NbTe2(20-1) on Re(0001) by r²SCAN+rVV10 => work of separation W_sep 1.77 J m-2, shortest interatomic distance across the interface 2.67 Å, contact potential difference Φ(film) − Φ(substrate) -0.0143 eV
RhGe on top of CdSe(000-1) by r²SCAN => interfacial energy 1.27 J m-2
Ca4PbTi3O12 [P2_1/c, no. 14] by PBEsol => formation energy -2.87 eV atom⁻¹
LiZn(100)/AlN(10-10) interface by r²SCAN+rVV10 with HSE06 band edges (remark: this method failed a lab check: a barrier's change between two metals on one substrate) => Ec − EF at the interface 2.72 eV, EF − Ev at the interface 2.92 eV
LaB6(111) on Li2S(111) by r²SCAN+rVV10 (remark: this method failed a lab check: work of separation) => work of separation W_sep 0.519 J m-2
TaSi2 on top of In2AsP(001) by r²SCAN with HSE06 band edges (remark: this method failed a lab check: a barrier's change between two contacts on one III–V crystal; this method failed a lab check: a barrier's change between two nitrides or other such compounds on Si or Ge) => Ec − EF at the interface -0.116 eV, EF − Ev at the interface 0.867 eV
MoSe2(0001) on Sb2Te3(0001) by r²SCAN+rVV10 => work of separation W_sep 0.281 J m-2, shortest interatomic distance across the interface 3.62 Å, interface dipole Δ 0.0362 eV
P42/mnm TaO2(100) on P-3m1 MgI2(0001), fit 2 by r²SCAN+rVV10 => shortest interatomic distance across the interface 3.29 Å, interface dipole Δ 0.115 eV
Mg2Si(111) on Li2S(111) by r²SCAN+rVV10 => work of separation W_sep 0.463 J m-2, shortest interatomic distance across the interface 2.72 Å, interface dipole Δ 1.16 eV
ZrSi3 [Cmcm, no. 63] by r²SCAN => K0 125 GPa
amorphous Si0.6Y0.4O1.54N0.17/4H-SiC insulator-semiconductor interface by r²SCAN with hybrid band edges (remark: a learned potential made the glass) => VBO (hole barrier) 2.09 eV
InGaN2(100) [wurtzite (11-20)] on YCuO2(11-20), fit 2 by r²SCAN+rVV10 => work of separation W_sep 1.60 J m-2, shortest interatomic distance across the interface 2.13 Å, interface dipole Δ 1.32 eV
Sb2Te3 monolayer/PtTe2 interface by r²SCAN+rVV10 => unrelaxed work of adhesion 0.281 J m-2, height of the monolayer above the substrate surface 3.41 Å, contact work function 4.42 eV, shift of the vacuum level caused by the 2D overlayer -0.0451 eV
HfTe2(0001) on AlAs(111)B, fit 3 by r²SCAN+rVV10 (remark: this method failed a lab check: work of separation) => work of separation W_sep 0.420 J m-2
Ba5Ta4O15(0001)/Ba5Nb4O15(0001) heterojunction by r²SCAN+rVV10 with HSE06 band edges => barrier height for holes going from the film to the substrate -0.0624 eV, barrier height for electrons going from the substrate to the film 0.185 eV
SnO(001)/SiGe(110) heterojunction by r²SCAN+rVV10 with HSE06 band edges => barrier height for holes going from the film to the substrate -0.197 eV, barrier height for electrons going from the substrate to the film -0.963 eV
ZrB2(0001) on AlN(0001)A by r²SCAN+rVV10 => shortest interatomic distance across the interface 2.07 Å, interface dipole Δ -0.653 eV
KNaTiMn2As2O2 [I4mm, no. 107] by r²SCAN => cell volume per atom 16.6 Å3/atom
Y3NiIr2Al3 [P-62m, no. 189] by r²SCAN => density 7.85 g/cc, atomization energy per atom 5.51 eV atom⁻¹, DOS at the Fermi level 0.582 per eV per atom
Pm-3m TaIr3(100) on F-43m BeTe(100), fit 2 by r²SCAN+rVV10 => shortest interatomic distance across the interface 2.40 Å, interface dipole Δ -1.16 eV
PrH2(110)/SrO(100) interface by r²SCAN+rVV10 with HSE06 band edges (remark: this method failed a lab check: a barrier's change between two metals on one substrate; 4f levels left out) => Ec − EF at the interface 0.834 eV, EF − Ev at the interface 3.94 eV
ErSi on top of Si(111) by r²SCAN with HSE06 band edges (remark: 4f levels left out) => Ec − EF at the interface 0.434 eV, EF − Ev at the interface 0.685 eV [measured: ErSi on Si: Schottky barrier for electrons 0.28 eV (film, to inversion layer on p-type Si), Schottky barrier for holes 0.84 eV (p-type substrate)]
Xe(111)/Mg2Sn(111) heterojunction by r²SCAN+rVV10 with HSE06 band edges => barrier height for holes going from the film to the substrate -5.02 eV, barrier height for electrons going from the substrate to the film 1.90 eV
Lu2Zr2Cu2O [I4/mmm, no. 139] by r²SCAN => K0 112 GPa
GdInO3(11-20) on Sc2O2S(0001) by r²SCAN+rVV10 => work of separation W_sep 1.18 J m-2, shortest interatomic distance across the interface 2.05 Å, interface dipole Δ -0.439 eV
ErSb on BP(001) by r²SCAN with HSE06 band edges (remark: this method failed a lab check: a barrier's change between two contacts on one III–V crystal; this method failed a lab check: a barrier's change between two nitrides or other such compounds on Si or Ge; 4f levels left out) => Ec − EF at the interface 1.10 eV, EF − Ev at the interface 0.846 eV
LaZn5(0001) on Cu(100), fit 3 by r²SCAN+rVV10 => work of separation W_sep 3.01 J m-2, shortest interatomic distance across the interface 2.33 Å, contact potential difference Φ(film) − Φ(substrate) 0.211 eV
Pnnm In4Se3(010) on R3m CsGeI3(11-20) by r²SCAN+rVV10 => work of separation W_sep 0.151 J m-2, shortest interatomic distance across the interface 3.39 Å, interface dipole Δ 0.267 eV
orthorhombic perovskite ScAlO3 by r²SCAN => K0 229 GPa [measured: bulk modulus 218 GPa (isothermal equation of state from diffraction to 5.2 GPa)]
Ni3C(10-14) on HfSiO4(101) by r²SCAN+rVV10 => shortest interatomic distance across the interface 1.92 Å, interface dipole Δ 0.841 eV
Bi2O3(10-1) on LaSeF(0001) by r²SCAN+rVV10 => work of separation W_sep 0.520 J m-2, shortest interatomic distance across the interface 2.41 Å
Fm-3m Ir(111) on Cmc21 Zn2PN3(100) by r²SCAN+rVV10 (remark: this method failed a lab check: work of separation) => work of separation W_sep 2.32 J m-2